First-principles data

When cubic NbCo4Al [F-43m] (uniaxial [001] strain of +1.5%, laterally clamped) is calculated with DFT-HSE06, the calculated band gap is 0.00 eV.

When CaAuAl [P4/nmm] is calculated with AM05, the volume is 21.6 Å³ per atom.

When trigonal LiIrSe2 [P-3m1] is calculated with GAM, the hole mass (harmonic mean over directions) is 0.899 m_e, the shear modulus (Hill average) is 31.28 GPa, the Young's modulus (Hill average) is 78.72 GPa, the elastic constant C11 is 143.5 GPa and the elastic constant C12 is 41.22 GPa.

We ran HSEsol on rhombohedral cesium dibromoiodate(I) [R-3m] and found that its elastic Debye temperature is 107.0 K.

We ran HISS on tetragonal HfAgZnIn [P4mm] and found that its calculated band gap is 0.00 eV.

We ran DFT-r2SCAN on tetragonal Ag3CoAl4 [P4/mmm] and found that its lattice constant a is 2.928 Å, its lattice constant c is 14.02 Å, its density is 6.777 g/cm³ and its mean distance to the nearest neighbour is 2.675 Å.

When orthorhombic WCu2Ni [Pmmm] is calculated with PET-OMat-S (machine-learned potential), the lowest optical phonon at the zone centre (negative if imaginary) is 77.33 cm⁻¹.

When SrRuTeO6 [P312] (at 20 GPa) is calculated with PBEsol+DMFT, the largest lasting moment of a d shell in the paramagnet is 1.690 μB and the largest instantaneous moment of a d shell is 2.046 μB.

We ran optB86b-vdW on NaCl-type scandium monosulphide (under uniaxial strain of -1.5% in the [001] direction) and found that its lowest optical phonon at the zone centre (negative if imaginary) is 315.3 cm⁻¹.

We ran DFT-HSE06 on rhombohedral BaSr2In3Sn3H3 [R3] and found that its calculated band gap is 0.82 eV.

When L12 MnPt3 [Pm-3m] (ε_biax = +2% in the (111) plane, all other strains zero) is calculated with PBEsol+SOC, the net magnetic moment is 1.05 μB per atom. In the lab, MnPt3 (Pm-3m) shows a net moment of 1.01 μB/atom (give or take 0.08, on a bulk sample).

When cubic NbCu3 [Pm-3m] is calculated with EV93, the density of states within about 0.2 eV of the Fermi level is 1.764 states/eV per atom and the mean Fermi velocity is 1.959 10⁵ m/s.